Simulation summary

formula & space group & system & experimental value & functional & volume [Å3/atom] \\
\hline
trigonal Hf₃Zr₂S₅Te₅ & P3m1 & +1.5% biaxial strain parallel to (0001) & - & PBE+D3(BJ) & 25.7 \\
rhombohedral Mg₃Zn₂O₅ & R-3m & -1.5% biaxial strain parallel to (0001) & - & MACE-MPA-0+D3(BJ) (machine-learned potential) & 9.4 \\
cubic Au₂Bi & Fd-3m & pressure: 1.5 GPa & Au2Bi (Fd-3m) at ambient pressure: volume = 20.87 Å³/atom (diffraction) & TPSS & 21.1 \\
chalcopyrite AgGaSe₂ & I-42d & - & volume = 24.42 Å³/atom (diffraction) & DFT (PBE) & 26.0 \\
CoBi & P63/mmc & - & - & AM05 & 18.3 \\
hexagonal Ge₃Si₃N₈ & P-6 & under uniaxial strain of -1.5% in the [1-100] direction & - & PET-OMat-S (machine-learned potential) & 11.5 \\
tetragonal Hg₆ZnS₇ & I-4m2 & pressure: 0.5 GPa & - & Stillinger-Weber (force field) & 24.1 \\
orthorhombic Ti₂GeO₆ & C222 & under uniaxial strain of +1.2% in the [100] direction & - & DFT (PBEsol) & 18.9 \\